First-principles data

## CsCl-type rubidium bromide
DFT-HSE06 results
electronic permittivity: 2.78
refractive index: 1.67
birefringence: 0.000
reflectance below the gap: 0.063
electronic polarisability: 6.02 Å³ per formula unit
lab value: RbBr (NaCl type, Fm-3m): electronic permittivity = 2.3 (infrared reflectivity oscillator fit); RbBr (rocksalt, Fm-3m): refractive index = 1.55 (single crystal)

## EuFe2As2 (I4/mmm)
DFT-r2SCAN results
zero point swelling: 0.48 % of volume
volume at 300 K: 19.37 Å³/atom
density at 300 K: 7.09 g/cm³
static bulk modulus: 60 GPa
bulk modulus at 0 K: 59 GPa
bulk modulus at 300 K: 57 GPa
lab value: volume = 18.50 Å³/atom (diffraction), bulk modulus = 39.3 GPa (tetragonal, powder, 300 K, high-pressure XRD)

## Rb₂Co₃S₄ (Ibam)
DFT-r2SCAN results
remark: without LO-TO splitting
top optical phonon: 339 cm⁻¹

## Na2S5 (Pnma)
DFT-r2SCAN results
mean longitudinal polar phonon: 24 meV